When AlFeB₂O₆ [R-3, rhombohedral] is calculated with PBEsol (remark: not the ground state), the isotropic shear modulus μ (Hill approximation) is 112.5 GPa, the polycrystalline Young's modulus (Hill) is 284.2 GPa, the elastic stiffness coefficient c11 is 434.0 GPa, the elastic stiffness coefficient c12 is 146.4 GPa, the elastic stiffness coefficient c13 is 106.8 GPa and the elastic stiffness coefficient c33 is 269.0 GPa.

When Ga₂SeSTe [Cc, monoclinic] is calculated with SevenNet-l3i5 (machine-learned potential), the cell volume per atom is 29 Å³ per atom.

We ran r²SCAN+rVV10 on WAgPtNi [I-4m2, tetragonal] and found that its electronic DOS in a window of about ±0.2 eV centered on the Fermi energy is 0.730 states/eV per atom and its average electron speed at the Fermi level is 3.024 10⁵ m/s.

We ran PBEsol+DMFT on TaRuCu₄ [F-43m, cubic] and found that its largest screened d-shell local moment in the paramagnetic phase is 0.107 μB, its largest equal-time local magnetic moment of any d shell is 1.493 μB and its m*/m_band is 1.042.

We ran SCAN on ZrRh₂Au [P4/mmm, tetragonal] (fixed ZrRh₂Cu cell) and found that its electronic DOS in a window of about ±0.2 eV centered on the Fermi energy is 0.689 states/eV per atom and its average electron speed at the Fermi level is 3.691 10⁵ m/s.

When ZrMoC2 [R3m] is calculated with r²SCAN, the electronic DOS in a window of about ±0.2 eV centered on the Fermi energy is 0.061 states/eV per atom.

When ordered Cs₀.₅Rb₀.₅NaTiO₃ [Amm2, orthorhombic] is calculated with PBEsol, the theoretical band-gap energy is 3.5 eV.

We ran r²SCAN on wurtzite CdS [P63mc] (+1.5% shear strain between [0001] and [1-100]) and found that its minimum optical phonon frequency ω_min at the Γ point (imaginary modes negative) is 42.00 cm-1, its average κ_L at 300 K is 13.49 W m⁻¹ K⁻¹, its phonon thermal conductivity κ_ph in the plane normal to c at 300 K is 13.30 W m⁻¹ K⁻¹, its phonon thermal conductivity along the c-axis at 300 K is 13.87 W m⁻¹ K⁻¹ and its κ_l,avg (300 K, no isotope scattering) is 14.15 W m⁻¹ K⁻¹. In experiments on unstrained CdS (P63mc), the thermal conductivity is 20 W/(m K) (300 K, approximate). In experiments on unstrained CdS (greenockite, P63mc), the thermal conductivity is 14 W/(m K) (in the basal plane). In experiments on unstrained CdS (wurtzite, P63mc), the thermal conductivity is 0.2 W/(cm K) (along c).

When Cd₂AgZn [P4mm, tetragonal] is calculated with PBEsol, the electronic DOS in a window of about ±0.2 eV centered on the Fermi energy is 0.281 states/eV per atom, the average electron speed at the Fermi level is 11.06 10⁵ m/s, the elastic stiffness coefficient c11 is 85.59 GPa, the elastic stiffness coefficient c12 is 76.97 GPa, the elastic stiffness coefficient c13 is 80.58 GPa and the elastic stiffness coefficient c33 is 77.52 GPa.

When Cd₂ZnSe₃ [I-4m2, tetragonal] (pressurized to 6 GPa) is calculated with HSE06, the theoretical direct band gap is 1.940 eV. In the lab, Cd2ZnSe3 (alloy, P63mc) at ambient pressure shows a band gap of 1.99 eV (295 K, photoluminescence).

When ordered Hg₀.₆Zn₀.₄Te [I-4m2, tetragonal] (-2.4% axial strain in the [001] direction) is calculated with PET-OMAD-S+D3(BJ) (machine-learned potential), the cell volume per atom is 31 Å³ per atom.

When baddeleyite-type titanium dioxide is calculated with HSE06, the cell volume per atom is 10 Å³ per atom. In experiments on it, the volume is 8.68 Å³/atom (diffraction).

When aluminum diboride [P6/mmm, hexagonal] (+1% axial strain along [0001] at fixed cross-section) is calculated with r²SCAN, the electronic DOS in a window of about ±0.2 eV centered on the Fermi energy is 0.118 states/eV per atom, the strain energy per atom is 1.196 meV per atom and the stress along the uniaxial loading direction (positive for tension) is 3.858 GPa.

When CdSe [Pmmn] is calculated with M06-SX, the theoretical band-gap energy is 1.7 eV. In the lab, CdSe (phase not stated) shows a band gap of 1.74 eV (bulk, direct).

When A15 V₃Sn (+0.5% (001) biaxial strain) is calculated with CHGNet 0.3.0 (machine-learned potential), the cell volume per atom is 15 Å³ per atom. Experimentally, unstrained V3Sn (Pm-3n) has a volume of 15.23 Å³/atom (diffraction).

When hexagonal Mn3Ge [P63/mmc] (-2.25% uniaxial strain along [0001], other dimensions held) is calculated with PBEsol, the magnetic moment is 1.1 μB per atom. Experimentally, unstrained Mn3Ge (D0_22, I4/mmm) has a saturation moment per atom of 0.23 μB (298 K, composition Mn3.4Ge).

We ran PET-OMat-S (machine-learned potential) on ZrNbAl₄ [F-43m, cubic] (-0.5% (001) biaxial strain) (remark: without LO-TO splitting) and found that its maximum zone-center phonon frequency (no LO-TO splitting) is 511 cm-1.

When ZnAgSb [P4/nmm, tetragonal] is calculated with HSE06, the formation energy per atom is 0.0 eV atom⁻¹.

We ran HSE06 on ordered ZnSnBiP₀.₅As₀.₅ [P1, triclinic] (remark: doubtful: it includes the strain energy of another functional's geometry) and found that its mixing enthalpy with respect to C2 Zn₂Sn₂P₃As and C2 Zn₂Sn₂Bi₃As is 17.53 meV per atom.

When ordered Al₀.₅In₀.₅P [Cm, monoclinic] is calculated with PET-OMAD-S (machine-learned potential), the cell volume per atom is 23 Å³ per atom.

When Ta4Pd5Pt [Cmmm] is calculated with MACE-MPA-0 (machine-learned potential), the formation energy per atom is -0.4 eV atom⁻¹.

When SnGe₅ [Imm2, orthorhombic] (+3% (010) biaxial strain) is calculated with PBEsol (remark: without LO-TO splitting), the maximum zone-center phonon frequency (no LO-TO splitting) is 261 cm-1.

We ran vdW-DF-cx on MgSnP2 [I-42d] and found that its cell volume per atom is 26 Å³ per atom.

We ran MACE-MPA-0 (machine-learned potential) on ordered Ba₀.₅Ca₀.₅SO₄ [R-3, rhombohedral] and found that its cell volume per atom is 15 Å³ per atom.

We ran HSE12s on Pd₃Nb₂O₈ [P-1, triclinic] and found that its m_e* is 1.90 m_0.

When Sc2InGaN4 [P2/m] (+0.8% biaxial strain in the (001) plane) is calculated with DD-r²SCANH, the theoretical band-gap energy is 2.7 eV.

We ran MACE-MPA-0 (machine-learned potential) on GeNi₃Si₂ [P4mm, tetragonal] and found that its minimum optical phonon frequency ω_min at the Γ point (imaginary modes negative) is 77.80 cm-1.

When palladium diselenide [P2₁/c, monoclinic] (+2% (001) biaxial strain) is calculated with r²SCAN+rVV10 (remark: without LO-TO splitting), the maximum zone-center phonon frequency (no LO-TO splitting) is 261 cm-1. In the lab, unstrained PdSe2 (orthorhombic puckered pentagonal layered, Pbca) shows a highest zone-centre phonon of 271.5 cm⁻¹ (300 K, Raman).

We ran r²SCAN+D3(BJ)-ATM on ordered Zn₀.₅Cd₀.₅Ga₂O₄ [C2/m, monoclinic] ([001]–[010] shear strain: +2.4%) and found that its strain energy per atom is 1.061 meV per atom and its shearing stress (τ) is 1.317 GPa.

When La₄Zn₂O [I4/mmm, tetragonal] is calculated with HSE06 (remark: without LO-TO splitting), the maximum zone-center phonon frequency (no LO-TO splitting) is 310 cm-1.

When PbAt₂ [P6₃mc, hexagonal] (+2.4% axial strain along [11-20] at fixed cross-section) is calculated with r²SCAN+rVV10, the theoretical direct band gap is 1.888 eV.

When Ba2CrSbO6 [Fm-3m] (+1.5% biaxial strain in the (111) plane, other dimensions held) is calculated with PET-OMat-S (machine-learned potential) (remark: without LO-TO splitting), the maximum zone-center phonon frequency (no LO-TO splitting) is 682 cm-1.